1. hcp Co (P63/mmc): GGA-PBE mean density of states in a window of roughly ±0.2 eV centred on E_F 0.840 states/eV per atom, Fermi-surface average of v_F 3.488 10⁵ m/s, spin polarization near E_F -62.14 %, max. atomic spin moment m_s 1.649 Bohr magnetons [experiment: ordered moment 1.71 μB (powder, for Co)]
2. Si3CSn2 (P3m1): SCAN cell volume per atom 20.9 A^3/atom
3. Ce2SnO6 (P-3m1): BLYP+U cell volume per atom 13.6 A^3/atom
4. CoRu3Ni2Si3 (I-4m2): SevenNet-l3i5 (machine-learned potential) wavenumber of the lowest-lying optical phonon at the Brillouin zone centre (negative if imaginary) 34.22 cm^-1
5. YCrO3 (R-3c), ε_biax = -1% in the (0001) plane: GGA-PBE max. atomic spin moment m_s 2.618 Bohr magnetons, ΔE vs. the undeformed cell 2.892 meV/atom, average of the two in-plane principal stresses (tension taken as positive) -3.961 GPa [experiment: unstrained YCrO3 (orthorhombic perovskite, Pnma): ordered moment 3 μB (for Cr, neutron diffraction)]
6. SnGeSi4N8 (Pm), ε_biax = +1% in the (001) plane: MACE-MPA-0 (machine-learned potential) ΔE vs. the undeformed cell 2.248 meV/atom, average of the two in-plane principal stresses (tension taken as positive) 2.992 GPa
7. YGa2 (P6/mmm): PET-MAD-S 1.6 (machine-learned potential) cell volume per atom 20.7 A^3/atom [experiment: volume 21.10 Å³/atom (diffraction)]
8. HgSnSe3 (P3m1), +1.2% [11-20] uniaxial strain: PBEsol+D3(BJ) calculated band-gap energy 0.00 eV
9. wurtzite GaSb: DFT-LDA wavenumber of the lowest-lying optical phonon at the Brillouin zone centre (negative if imaginary) 35.99 cm^-1
10. GaN (P-6m2): rVV10 second-order elastic constant C33 31.73 GPa, second-order elastic constant C44 13.37 GPa, Voigt-Reuss-Hill Poisson ratio ν_VRH 0.285 [experiment: GaN (P63mc): Poisson's ratio 0.255 (isotropic average of measured elastic constants)]
11. TiIrNi2Si4 (Pm): PW91 mean density of states in a window of roughly ±0.2 eV centred on E_F 0.318 states/eV per atom
12. SnO, sheet: GGA-PBEsol lattice parameter a 3.792 Å, mean nearest-neighbour (NN) spacing 2.230 Å, out-of-plane distance between the outermost atoms 2.348 Å
13. LiAuSb (P-43m): GGA-PBEsol mean density of states in a window of roughly ±0.4 eV centred on E_F 0.430 states/eV per atom, E − E(F-43m ordering) 91.57 meV/atom
14. SnSi3C2Ge2 (Cm): LAK (remark: doubtful: it includes the strain energy of another functional's geometry) formation energy 0.36 eV/atom
15. YGa2Al3N6 (Cm): HSE06@PBE calculated band-gap energy 3.54 eV
16. ScGaSe2Te (R3m): PBE+D3(BJ) wavenumber of the lowest-lying optical phonon at the Brillouin zone centre (negative if imaginary) -44.87 cm^-1
17. Pt (Fm-3m): GGA-PBEsol mean density of states in a window of roughly ±0.2 eV centred on E_F 1.797 states/eV per atom, Fermi-surface average of v_F 4.250 10⁵ m/s, Hill shear modulus 65.73 GPa, modulus of elasticity (Hill average) 183.1 GPa, second-order elastic constant C11 351.7 GPa, second-order elastic constant C12 251.9 GPa [experiment: shear modulus 63 GPa, Young's modulus 171 GPa (face-centered cubic), C11 347 GPa (cubic, single crystal, 298 K), C12 250.7 GPa (cubic, single crystal)]
18. Zn5SSe3Te (Imm2), +1.6% biaxial strain in the (001) plane, other dimensions held: RPBE ΔE vs. the undeformed cell 4.121 meV/atom, average of the two in-plane principal stresses (tension taken as positive) 1.542 GPa
19. Cd4HfSnO8 (P2/m), at 2.5 GPa: HSE06@PBE calculated smallest valence-to-conduction band gap at the same k-point 2.480 eV
20. CaZn5 (P6/mmm): WC mean density of states in a window of roughly ±0.2 eV centred on E_F 0.346 states/eV per atom
21. GaAlSe3 (Cm): MACE-MPA-0 (machine-learned potential) wavenumber of the lowest-lying optical phonon at the Brillouin zone centre (negative if imaginary) 54.61 cm^-1
22. ScVNb2O8 (C222): MS2 (remark: doubtful: it includes the strain energy of another functional's geometry) formation energy -2.97 eV/atom
23. PtPdNi2Si4 (Pm), (001)-plane biaxial strain: +2.4%, cell clamped out of plane: GGA-PBE calculated band-gap energy 0.00 eV
24. Pb5SnSe6 (P2/m), ε_biax = +0.8% in the (010) plane: PET-OMat-S (machine-learned potential) ΔE vs. the undeformed cell 0.950 meV/atom, average of the two in-plane principal stresses (tension taken as positive) 0.618 GPa
25. Zn2Hg2S3Se (Pmm2), -1.6% [100] uniaxial strain: HSE06@PBE calculated smallest valence-to-conduction band gap at the same k-point 1.210 eV
26. LaScO3 (I4/mcm): GGA-PBE formation energy -3.46 eV/atom
27. PbV3Ge4 (Amm2): AM05 mean density of states in a window of roughly ±0.2 eV centred on E_F 0.836 states/eV per atom, spin polarization near E_F 15.60 %, max. atomic spin moment m_s 1.191 Bohr magnetons
28. LiSbS2 (P4/mmm): GGA-PBEsol formation energy -0.68 eV/atom
29. Ti (Im-3m): PBE+D3(BJ)-ATM+SOC (remark: doubtful: the cell is unstable against strain in DFT) second-order elastic constant C11 102.9 GPa, second-order elastic constant C12 120.8 GPa, second-order elastic constant C44 42.98 GPa
30. cubic perovskite CaNbO3 (Pm-3m): MACE-MPA-0 (machine-learned potential) bulk modulus 191 GPa
31. AlIn3P4 (P-43m): GGA-PBEsol (remark: without LO-TO splitting) highest phonon wavenumber at q = 0 (without LO–TO splitting) 394 cm^-1
32. Hf3Si3N8 (Imm2): MACE-MPA-0 (machine-learned potential) cell volume per atom 11.8 A^3/atom